Computed values

Q: What does DFT-PBE give for Si6 V5 W5 [Cm]?
A: The average volume per atom is 13.9 Å³/atom.

Experimentally, Ge (Fd-3m) at ambient pressure has a volume of 22.63 Å³/atom (298 K, diffraction).
Task: estimate the PET-OMAD-S (machine-learned potential) result for Ge [Pm-3m] (at 10 GPa).
Answer: average volume per atom 17.0 Å³/atom

Experimentally, NaIn (Fd-3m) has a volume of 24.63 Å³/atom (diffraction).
Q: What does PBE+D3(BJ) give for NaIn [R-3m]?
A: The average volume per atom is 26.4 Å³/atom.

Task: estimate the DFT-PBE result for I1 Nb2 Se8 [I422].
Answer: average volume per atom 28.3 Å³/atom

Task: estimate the DFT-PBEsol result for Au3 Ge1 [Fm-3m].
Answer: average volume per atom 17.5 Å³/atom

Task: estimate the DFT-PBE result for Nb5 Zr1 [P2/m] (+1.5% uniaxial strain along [010]).
Answer: average volume per atom 18.8 Å³/atom

In experiments on NiSb2 (Pnnm), the volume is 19.00 Å³/atom (diffraction).
Q: What does MACE-MPA-0 (machine-learned potential) give for marcasite-type NiSb2?
A: The average volume per atom is 21.6 Å³/atom.

Experiment gives LaS (Fm-3m) a volume of 25.08 Å³/atom (diffraction).
Task: estimate the DFT (LDA) result for rock-salt LaS.
Answer: average volume per atom 24.2 Å³/atom

Q: What does DFT-PBEsol give for InAlO3 [P63/mmc]?
A: The average volume per atom is 10.9 Å³/atom.

Q: What does PET-OMat-S+D3(BJ) (machine-learned potential) give for Ge3 Hf3 N8 [P-6] (-2% biaxial strain in the (0001) plane)?
A: The average volume per atom is 14.3 Å³/atom.

Experiment gives AlN (P63mc) a volume of 10.43 Å³/atom (diffraction).
Q: What does DFT-PBEsol give for AlN [Fm-3m]?
A: The average volume per atom is 8.3 Å³/atom.

Q: What does PET-OMAD-S (machine-learned potential) give for GaAlNAs [P3m1] (-3% biaxial strain in the (0001) plane)?
A: The average volume per atom is 15.4 Å³/atom.

Task: estimate the PBE+U result for Al4 Gd6 Pt13 [Im-3m].
Answer: average volume per atom 19.2 Å³/atom

Task: estimate the PBE+D3 result for Ba1 O6 Pb1 Sn2 [I-42m].
Answer: average volume per atom 14.5 Å³/atom

Task: estimate the PET-OMat-S (machine-learned potential) result for Cr1 O6 Sr2 Zr1 [P4/mmm].
Answer: average volume per atom 13.2 Å³/atom

Task: estimate the EAM (force field) result for Co2 Fe3 Ni1 [P-3m1].
Answer: average volume per atom 11.4 Å³/atom

In the lab, Pt (Fm-3m) shows a volume of 15.08 Å³/atom (diffraction).
Q: What does DFT-PBE give for Pt [Fm-3m]?
A: The average volume per atom is 15.6 Å³/atom.

Q: What does DFT-PBE give for Ba2 Mo1 O8 Ru1 Sr2 [Amm2] (+2% biaxial strain in the (001) plane)?
A: The average volume per atom is 15.3 Å³/atom.

Task: estimate the DFT-r2SCAN result for InGa3As4 [P-43m].
Answer: average volume per atom 24.2 Å³/atom

Q: What does PET-OMAD-S (machine-learned potential) give for Mg1 Te3 Zn2 [Imm2] (+1% biaxial strain in the (001) plane)?
A: The average volume per atom is 29.9 Å³/atom.

Task: estimate the DFT-PBE result for In2 La5 Mn3 [I213].
Answer: average volume per atom 27.7 Å³/atom

Experiment gives Se1 Zn1 (F-43m) a volume of 22.55 Å³/atom (diffraction).
Task: estimate the PET-OMat-S+D3(BJ) (machine-learned potential) result for Se1 Zn1.
Answer: average volume per atom 22.7 Å³/atom

Task: estimate the DFT (LDA) result for Ti3SnC4 [P-43m].
Answer: average volume per atom 13.3 Å³/atom

Q: What does PET-OMat-S (machine-learned potential) give for Co1 Fe9 Pd1 Pt1 [Pm]?
A: The average volume per atom is 12.6 Å³/atom.